DFT results

crystal & symmetry & system & method & remark & result & expt. \\
\hline
monoclinic bismuth oxide & - & +2% uniaxial strain along [100] & SevenNet-l3i5 (machine-learned potential) & - & E(ε) − E(0) 1.088 meV per atom; axial stress under uniaxial loading (tensile positive) 1.011 GPa & - \\
YCuGeS3 & P21/m & on the lattice of YCuSnS3 & GGA-PBEsol & - & bulk elastic modulus 38 GPa & - \\
KNaMnH6 & I-4m2 & - & AM05 & - & highest spin magnetic moment among all atomic sites 2.998 μ_B & - \\
Mn2V2O7 & C2/c & - & GGA-PBEsol & doubtful & electron effective mass 1.53 m₀ & - \\
Cd4S2SeTe & P-4m2 & - & PET-OMAD-S (machine-learned potential) & - & lowest Γ-point phonon frequency excluding acoustic modes (imaginary reported as negative) 30.39 1/cm & - \\
Fe3PtO & Pm-3m & spins parallel & LDA & - & V/N 10.8 Å^3/atom & - \\
RbPdAu3C6N6 & P312 & - & r²SCAN & - & E_f 0.26 eV/atom & - \\
La4BiS7 & P-4m2 & - & GGA-PBEsol & - & V/N 23.1 Å^3/atom & - \\
GaAl3N4 & R3m & - & r²SCAN & - & calculated min. direct gap 3.684 eV & Al0.75Ga0.25N (alloy, wurtzite, P63mc): band gap = 5.25 eV (film, 300 K, deep-UV photoluminescence) \\
beta-zirconium monosilicide & Cmcm & +1.5% uniaxial strain along [100] & PET-OMAD-S (machine-learned potential) & - & V/N 17.4 Å^3/atom & unstrained ZrSi (Cmcm): volume = 17.49 Å³/atom (diffraction) \\
PtNi3Ge2 & P3m1 & - & WC & - & N(E) within ~0.4 eV of E_F 0.525 states/eV per atom & - \\
Ga4Al3P3As4 & Imm2 & - & r²SCAN & - & a 3.948 Å; unit cell dimension b 3.949 Å; c-axis length 39.02 Å; crystal density 4.108 g/cm3; mean nearest-neighbor separation 2.408 Å & - \\
Sc2SO5 & P1 & at 5 GPa & HSE & - & V/N 11.6 Å^3/atom & - \\
Ag2GeS3 & Cc & - & WC & doubtful: it includes the strain energy of another functional's geometry & E_f -0.22 eV/atom & Ag2GeS3 (Cmc21): formation enthalpy = -198 kJ/mol (298 K, EMF) \\
Ir3Zn4 & R-3m & - & HSE & - & E_f -0.08 eV/atom & - \\
RbUO3Cl & P21/m & +3% uniaxial strain along [100] & PBEsol+SOC & - & V/N 21.1 Å^3/atom & unstrained RbUO3Cl (P21/m): volume = 20.88 Å³/atom (296 K, diffraction) \\
Zr4PdPtNi2Si4 & Pm & - & HSE & - & average distance from the Zr site to its 10 nearest neighbors 2.808 Å & - \\
LiCa2RuO6 & I4/m & - & PBEsol+DMFT & - & largest persistent d-electron local moment in the paramagnet 0.520 μ_B; largest instantaneous d-shell magnetic moment 1.750 μ_B; effective mass enhancement 1.341 & - \\
Ca2Pd2Sn3Ge & Cm & - & GGA-PBEsol & - & V/N 21.7 Å^3/atom & - \\
thortveitite-type indium disilicate & - & +1.6% uniaxial strain along [001], other dimensions held & HSE & - & mean nearest-neighbor separation 1.721 Å; d_min(Si–first shell) 1.614 Å; distance from silicon to the furthest atom in its first coordination sphere 1.640 Å & - \\
MgMnF6 & Fm-3m & spins up-up-down-down & GGA-PBEsol & - & calculated bandgap energy 2.28 eV & - \\
Li2Sn2Se3 & C2/m & - & LDA & - & E_f -0.77 eV/atom & - \\
BeCd3S2Te2 & R3m & - & SG4 & - & polycrystalline shear modulus in the Voigt-Reuss-Hill approximation 16.79 GPa; aggregate Young's modulus Y (VRH) 45.58 GPa; elastic tensor component C11 78.38 GPa; elastic tensor component C12 37.66 GPa; elastic tensor component C13 37.30 GPa; elastic tensor component C33 100.8 GPa & - \\
TaNbC2 & P-6m2 & at 5 GPa & mBEEF & - & V/N 10.8 Å^3/atom & - \\